Calculated properties

C12H8AgN5O3 (C2)
functional: rVV10
directionally averaged hole effective mass (harmonic mean): 3.626 mₑ

C$_{4}$F$_{6}$ (R$\bar{3}$m), under 3 GPa pressure
functional: HSE06+D3
remark: doubtful
directionally averaged hole effective mass (harmonic mean): 5.487 mₑ

Bi$_{2}$O$_{2}$Se (Immm), using the Bi$_{2}$O$_{2}$S cell parameters
functional: DFT (r2SCAN)
remark: doubtful: a control may not isolate what it is meant to, or may not be quite as described
directionally averaged hole effective mass (harmonic mean): 0.731 mₑ
median optical transition energy: 4.253 eV
measured: unstrained Bi2O2Se (I4/mmm): hole mass 2.41 m_e (single crystal, longitudinal, ARPES)

C$_{12}$H$_{10}$CuN$_{12}$ (P$\bar{1}$), +0.75% biaxial strain parallel to (001)
functional: HSE06+D3(BJ)
remark: doubtful
directionally averaged hole effective mass (harmonic mean): 3.916 mₑ

KMg2F5 (Immm), on the lattice of KCd2F5
functional: DFT-PBEsol
remark: doubtful
directionally averaged hole effective mass (harmonic mean): 3.451 mₑ

Sr$_{4}$CuAuSb$_{2}$ (P4/mmm)
functional: DFT (r2SCAN)
directionally averaged hole effective mass (harmonic mean): 0.095 mₑ
modulus of rigidity (Hill average): 23.66 GPa
E$_{VRH}$: 59.04 GPa
single-crystal elastic constant C11: 69.45 GPa
single-crystal elastic constant C12: 31.42 GPa

C$_{7}$H$_{6}$N$_{2}$ (P2$_{1}$), under 2 GPa pressure
functional: r2SCAN+D3(BJ)
remark: doubtful
directionally averaged hole effective mass (harmonic mean): 4.685 mₑ

KAg$_{2}$PCl$_{6}$ (R3), +1% biaxial strain parallel to (0001)
functional: DFT-PBEsol
remark: doubtful
directionally averaged hole effective mass (harmonic mean): 2.329 mₑ